Q: What does RPBE give for tetragonal ordered Zr0.5Ti0.5S2 in P-4m2, no. 115?
A: The volume per atom is 20 Å^3/atom.

Q: What does PBE+SOC give for marcasite-type ruthenium diarsenide in Pnnm, no. 58 (-1.5% strain applied along the [010] axis)?
A: The volume per atom is 17 Å^3/atom.
Experiment gives unstrained RuAs2 (Pnnm) a volume of 16.61 Å³/atom (diffraction).

Q: What does PBE give for Cs3FBr2 in P-6m2?
A: The volume per atom is 43 Å^3/atom.

Q: What does PBE give for monoclinic ordered Hf0.5Zr0.25Ti0.25Si in Pm, no. 6 (biaxially strained by -0.8% in the (010) plane)?
A: The volume per atom is 17 Å^3/atom.

Q: What does MACE-MPA-0 (machine-learned potential) give for hexagonal Ta3Ni3Ge2Si in P-6, no. 174?
A: The volume per atom is 14 Å^3/atom.

Q: What does PET-OMat-S (machine-learned potential) give for hexagonal ordered Pt2Ge0.5Si0.5 in P-6m2, no. 187?
A: The volume per atom is 16 Å^3/atom.

Q: What does PBEsol give for monoclinic CoPt3Ni2 in C2/m, no. 12 (biaxially strained by +0.75% in the (001) plane)?
A: The volume per atom is 13 Å^3/atom.

Task: estimate the EAM (force field) result for TiCoCu in Imma.
Answer: volume per atom 13 Å^3/atom

Q: What does PET-MAD-S 1.6 (machine-learned potential) give for monoclinic AgInB4C4 in P2/m, no. 10?
A: The volume per atom is 11 Å^3/atom.

Q: What does PET-OMat-S (machine-learned potential) give for orthorhombic ordered TiSi0.5Ge0.5 in Pmmm, no. 47?
A: The volume per atom is 15 Å^3/atom.

Q: What does PBEsol give for monoclinic Ag3Pd3Sn2 in Pm, no. 6?
A: The volume per atom is 17 Å^3/atom.

Task: estimate the MACE-MPA-0 (machine-learned potential) result for monoclinic ordered Hg0.5Zn0.5Te in P2, no. 3.
Answer: volume per atom 29 Å^3/atom

Q: What does PBE+U give for rhombohedral Ba3NdCoO6 in R-3c, no. 167?
A: The volume per atom is 16 Å^3/atom.

Q: What does CHGNet 0.3.0 (machine-learned potential) give for orthorhombic TiNiSi in Pnma, no. 62 (biaxially strained by +1.5% in the (001) plane)?
A: The volume per atom is 13 Å^3/atom.
Experiment gives unstrained TiNiSi (Pnma) a volume of 13.19 Å³/atom (diffraction).

Q: What does PBE give for Ga5AlP6 in P3m1 (+1% uniaxial strain along [1-100])?
A: The volume per atom is 21 Å^3/atom.

Q: What does LDA give for Ge2As2Te5 in P-3m1 (+1.6% biaxial strain in the (0001) plane)?
A: The volume per atom is 26 Å^3/atom.

Q: What does PBEsol give for CsCl-type PdMn (remark: not the ground state)?
A: The volume per atom is 14 Å^3/atom.
When it is measured, the volume is 15.63 Å³/atom (diffraction).

Q: What does PBEsol give for monoclinic In5GaN3As3 in Cm, no. 8?
A: The volume per atom is 20 Å^3/atom.

Q: What does PBEsol give for cubic ordered NaTa0.5Nb0.5Se3 in Fm-3m, no. 225 (at 4 GPa)?
A: The volume per atom is 24 Å^3/atom.

Q: What does PBE give for rhombohedral ordered Si0.5Ge0.25Sn0.25 in R3m, no. 160 (-1% strain applied along the [0001] axis)?
A: The volume per atom is 25 Å^3/atom.

Q: What does PBE give for Ta5TiN3 in Cm?
A: The volume per atom is 13 Å^3/atom.

Q: What does TPSS give for orthorhombic Si2CGe in Pmn2_1, no. 31 (biaxially strained by +0.75% in the (001) plane)?
A: The volume per atom is 15 Å^3/atom.

Task: estimate the r2SCAN result for rhombohedral In2BAl2As5 in R3m, no. 160.
Answer: volume per atom 23 Å^3/atom

Q: What does PET-OMat-S (machine-learned potential) give for tetragonal BaCrSb2 in I4/mmm, no. 139 (-1.6% strain applied along the [001] axis)?
A: The volume per atom is 31 Å^3/atom.